Simulation summary

compound & symmetry & system & method & remark & result & measured \\
\hline
Li$_{2}$HOI & No. 62 & (001) slab, 6.6 Å thick film & r²SCAN & - & VBM depth below vacuum 6.28 eV & - \\
Nb$_{2}$P$_{2}$SeS & No. 5 & - & PBEsol & - & theoretical bandgap 0.00 eV & - \\
NbWO4 & Cmmm & (100) surface, 14.0 Å film & r²SCAN & - & density of states within about 0.2 eV of the Fermi energy 0.496 states/eV per atom & - \\
rhombohedral cadmium metastannate & - & - & AM05 & doubtful: it includes the strain energy of another functional's geometry & heat of formation -1.41 eV atom⁻¹ & - \\
orthorhombic germanium monosulfide & - & 2D form, layer count 2 & rev-vdW-DF2 & - & E$_{vac}$ − E$_{CBM}$ 3.68 eV & GeS (Pnma): electron affinity 4.11 eV (photoemission ionisation energy minus band gap) \\
NaLiTaNbO$_{6}$ & No. 5 & - & SCAN & doubtful: it includes the strain energy of another functional's geometry & mixing enthalpy with respect to C2 Li$_{2}$TaNbO$_{6}$ and C2 Na$_{2}$TaNbO$_{6}$ -1.059 meV/atom & - \\
YInTeSe & No. 160 & (11$\bar{2}$0) slab, 4.2 Å thick film & PBEsol & - & E$_{vac}$ − E$_{CBM}$ 3.36 eV & - \\
AlNbN$_{2}$ & No. 166 & (11$\bar{2}$0) slab, 4.3 Å thick film & PBE & doubtful: it includes the strain energy of another functional's geometry & surface energy σ 2.64 J m-2 & - \\
Ta2WMoS8 & Pmm2 & Cl substituting for S (next to 1 Mo and 2 Ta), 12.5% Cl & PBEsol & - & density of states within about 0.4 eV of the Fermi energy 0.228 states/eV per atom & - \\
gallium arsenide & No. 156 & O$_\text{i}$ (q = 0), Ga-rich environment, 36 atoms per supercell & PBEsol & - & E$_{form}$ -0.89 eV & - \\
HfNi$_{5}$ & No. 216 & Au$_\text{Ni}$ (16-fold site), 1/20 substitution & PBE & doubtful & density of states within about 0.4 eV of the Fermi energy 0.986 states/eV per atom & - \\
beta-ThNi$_{2}$P$_{2}$ & - & (100) slab, 8.1 Å thick film & r²SCAN & - & density of states within about 0.2 eV of the Fermi energy 0.444 states/eV per atom & - \\
Ga & Cmce & (010) surface, 15.3 Å film & PBEsol & - & surface energy σ 1.02 J m-2 & Ga (Cmce): mean surface energy 0.767 J/m² (283 to 293 K) \\
CdSiNSb & No. 156 & - & PBEsol & doubtful: it includes the strain energy of another functional's geometry & heat of formation 0.08 eV atom⁻¹ & - \\
half-Heusler niobium iron antimonide & - & V$_\text{Fe}$ (q = 0), 24-atom cell, μ$_{i}$ = μ$_{i}$(pure element) & PBEsol & - & E$_{form}$ 3.03 eV & - \\
SiGe & No. 2 & Co$_\text{Si}$ (next to 1 Ge and 3 Si), 1/16 substitution & r²SCAN & - & maximum local spin moment 0.943 Bohr magnetons & - \\
HZO & No. 65 & (100) slab, 13.7 Å thick film & PBEsol & - & theoretical smallest direct gap 3.676 eV & - \\
Zr$_{3}$WRu$_{2}$Si$_{3}$ & No. 38 & (010) slab, 11.9 Å thick film & PBE & - & avg. NN distance r$_{NN}$ 2.576 angstrom; distance between the top and bottom atomic planes of the slab 10.48 angstrom; shortest interatomic distance d$_{min}$ 2.408 angstrom & - \\
HfZrN2 & I41/amd & - & PET-OMat-S (machine-learned potential) & - & volume per atom 11.9 Å³/atom & - \\
MgScAlO$_{4}$ & No. 160 & Ge$_\text{Al}$, +0.5% biaxial strain in the (0001) plane (indexed on the ordered cell), 1 in 4 & PET-OMat-S (machine-learned potential) & - & substitutional energy 5.01 eV & - \\
anatase hafnium oxide & - & (100) slab, 4.0 Å thick film & PBEsol & - & E$_{vac}$ − E$_{CBM}$ 2.64 eV & HfO2 (phase not stated): electron affinity 2.7 eV \\
rock-salt indium nitride & - & (001) slab, 9.4 Å thick film & PBE & - & E$_{vac}$ − E$_{F}$ 4.28 eV & - \\
molybdenum dioxide & No. 227 & (001) slab, 8.1 Å thick film & r²SCAN & - & E$_{vac}$ − E$_{CBM}$ 4.14 eV & - \\
4H-tin disulfide & - & 2D form, layer count 3 & HSEsol & - & theoretical bandgap 2.06 eV & bulk SnS2 (4-layer polytype, P63mc): band gap 2.22 eV (optical absorption) \\
tellurium-I & - & Cu$_\text{i}$ (q = 0), 27-atom cell, μ$_{i}$ = μ$_{i}$(pure element) & PBE+D3(BJ) & doubtful & E$_{form}$ 0.94 eV & - \\
aluminum nitride & No. 216 & (110) slab, 7.8 Å thick film & PBE+D3(BJ) & doubtful: it includes the strain energy of another functional's geometry & surface energy σ 2.63 J m-2 & - \\
stage-1 LiC$_{6}$ & - & - & PBEsol & - & heat of formation -0.05 eV atom⁻¹ & - \\
Ta$_{5}$NbO$_{15}$ & No. 1 & - & HSE06@PBE & - & theoretical bandgap 4.86 eV & - \\
BaSnS2 & P21/c & (010) surface, 5.9 Å film & AM05 & doubtful: it includes the strain energy of another functional's geometry & surface energy σ 0.21 J m-2 & - \\
hexagonal FeGe & P6/mmm & (10-10) surface, 11.3 Å film & PBEsol & - & E$_{vac}$ − E$_{F}$ 4.60 eV & - \\
Ta$_{4}$WTiC$_{6}$ & No. 12 & (010) slab, 9.4 Å thick film & r²SCAN+rVV10 & - & E$_{vac}$ − E$_{F}$ 3.96 eV & - \\
zinc telluride & - & slab cut parallel to the (10$\bar{1}$0) plane, roughly 11 Å in thickness, outermost Te sites occupied by S & PBE & - & E$_{vac}$ − E$_{CBM}$ 4.23 eV & - \\